At the PET-OMAD-S (machine-learned potential) level, Ta3Nb [Fm-3m] shows a shear modulus (Hill average) of 22.97 GPa, a Young's modulus (Hill average) of 65.93 GPa, a highest zone-centre vibration of the computed cell of 183.2 cm⁻¹ and an energy of mixing from Ta and Nb in the Im-3m structure of 3.872 meV/atom.
When GaPO4 (P3121) is measured, the volume is 12.60 Å³/atom (173 K, diffraction). According to r2SCAN, berlinite-type gallium orthophosphate has a volume of 12.9 Å³ per atom.